{"formula": "TaCuCo4", "sg": "F-43m", "xc": "PET-OMat-S (machine-learned potential)", "volume per atom [Å^3/atom]": 12.0}
{"formula": "Pd4ZnGaP", "sg": "#123", "xc": "PET-OMat-S (machine-learned potential)", "remark": "without LO-TO splitting", "maximum zone-center phonon frequency (no LO-TO splitting) [cm⁻¹]": 294}
{"formula": "Y3Hg2In", "sg": "#123", "xc": "HSE12s", "mean density of states in a window of roughly ±0.4 eV centred on EF [states/eV per atom]": 0.611}
{"formula": "KNa2H2F", "sg": "Amm2", "xc": "r2SCAN+D4", "direction-averaged optical dielectric constant": 2.459, "zero-frequency electronic refractive index (directional average)": 1.568}
{"formula": "NiAuIn4", "sg": "#123", "xc": "SevenNet-0 (machine-learned potential)", "bulk modulus [GPa]": 65}
{"formula": "monoclinic Cu2GeS3", "case": "+1% equibiaxial strain in (010)", "xc": "r2SCAN", "calculated energy band gap [eV]": 0.39, "experiment": "unstrained Cu2GeS3 (Cc): band gap = 1.59 eV (exciton photoluminescence)"}
{"formula": "KTlSi", "sg": "#187", "xc": "r2SCAN", "calculated density [g/cc]": 4.679, "⟨dNN⟩ [Å]": 2.996, "lattice parameter a [Å]": 4.516, "c lattice constant [Å]": 5.456, "average Tl-site bond length (3 nearest neighbors) [Å]": 2.607}
{"formula": "Hf2N2S", "sg": "#139", "xc": "HSE06", "softest optical mode frequency at q = 0 (negative if unstable) [cm⁻¹]": 32.12}
{"formula": "Ag2GeTe3", "sg": "#44", "xc": "TPSS", "remark": "doubtful: it includes the strain energy of another functional's geometry", "ΔHf [eV/atom]": 0.00}
{"formula": "Rh2ZnGe", "sg": "#225", "xc": "r2SCAN", "ΔHf [eV/atom]": -0.52}
{"formula": "TaTiSi", "sg": "#139", "xc": "LDA (VWN)", "mean density of states in a window of roughly ±0.2 eV centred on EF [states/eV per atom]": 0.622}
{"formula": "Tl2SBr2Cl4", "sg": "#139", "xc": "r2SCAN", "hole effective mass mh* harmonically averaged over directions [m_0]": 3.609, "highest phonon frequency at q = 0 for the cell used in the calculation [cm⁻¹]": 328.7}
{"formula": "Mg3NbSbO8", "sg": "#160", "xc": "r2SCAN+D3(BJ)", "remark": "doubtful", "hole effective mass mh* harmonically averaged over directions [m_0]": 1.450}
{"formula": "PNO", "sg": "#145", "xc": "PBEsol", "ΔHf [eV/atom]": -1.24, "experiment": "PNO (alloy, I-42d): formation enthalpy = -371.7 kJ/mol (298 K, high-temperature solution calorimetry in sodium molybdate melt)"}
{"formula": "La2PdIrIn4", "sg": "Amm2", "xc": "HSE06", "volume per atom [Å^3/atom]": 23.5}
{"formula": "BaAu3Ga", "sg": "#107", "xc": "r2SCAN+SOC", "mean density of states in a window of roughly ±0.2 eV centred on EF [states/eV per atom]": 0.452}
{"formula": "ZrFe4Au", "sg": "#216", "xc": "EAM (force field)", "volume per atom [Å^3/atom]": 13.4}
{"formula": "NbAl7", "sg": "#225", "xc": "rSCAN", "volume per atom [Å^3/atom]": 16.0}
{"formula": "Hg2As3P", "sg": "#7", "xc": "PET-OMat-S (machine-learned potential)", "ΔHf [eV/atom]": 0.10}
{"formula": "LaAu3B", "sg": "Pm-3m", "xc": "r2SCAN", "volume per atom [Å^3/atom]": 19.2}
{"formula": "BiSbO4", "sg": "#88", "case": "at the lattice parameters of BiVO4", "xc": "AM05", "calculated energy band gap [eV]": 2.25}
{"formula": "Sc2InN3", "sg": "#139", "case": "+1.5% equibiaxial strain in (001)", "xc": "HSE06", "calculated energy band gap [eV]": 1.66}
{"formula": "Mo2Al3", "sg": "Fdd2", "case": "on the lattice of Nb2Al3", "xc": "HSE06", "mean density of states in a window of roughly ±0.2 eV centred on EF [states/eV per atom]": 0.507}
{"formula": "SnCdS2", "sg": "Pmmm", "xc": "r2SCAN+rVV10", "ΔHf [eV/atom]": -0.62}
{"formula": "Cr2AlB", "sg": "P63/mmc", "case": "+0.8% uniaxial strain along [11-20]", "xc": "PBEsol", "remark": "without LO-TO splitting", "maximum zone-center phonon frequency (no LO-TO splitting) [cm⁻¹]": 730}
{"formula": "ZnGeSb", "sg": "#164", "xc": "HSE12s+SOC", "calculated energy band gap [eV]": 0.00}
{"formula": "GaB3Sb2As2", "sg": "#8", "case": "under uniaxial strain of +2% in the [010] direction, other dimensions fixed", "xc": "LC-ωPBE", "calculated energy band gap [eV]": 5.22}
{"formula": "Ag2TlBiCl6", "sg": "#146", "xc": "LDA", "calculated energy band gap [eV]": 2.32}
{"formula": "Rb2PoCl6", "sg": "#87", "xc": "LDA", "ΔHf [eV/atom]": -1.53}
{"formula": "SnGe2Si2", "sg": "#160", "xc": "PBEsol", "remark": "without LO-TO splitting", "maximum zone-center phonon frequency (no LO-TO splitting) [cm⁻¹]": 383}
{"formula": "MoWRh6", "sg": "#187", "xc": "HSE06", "volume per atom [Å^3/atom]": 13.8}
{"formula": "Ga3Al2P2Bi3", "sg": "#160", "xc": "PET-MAD-S 1.6 (machine-learned potential)", "bulk modulus [GPa]": 52}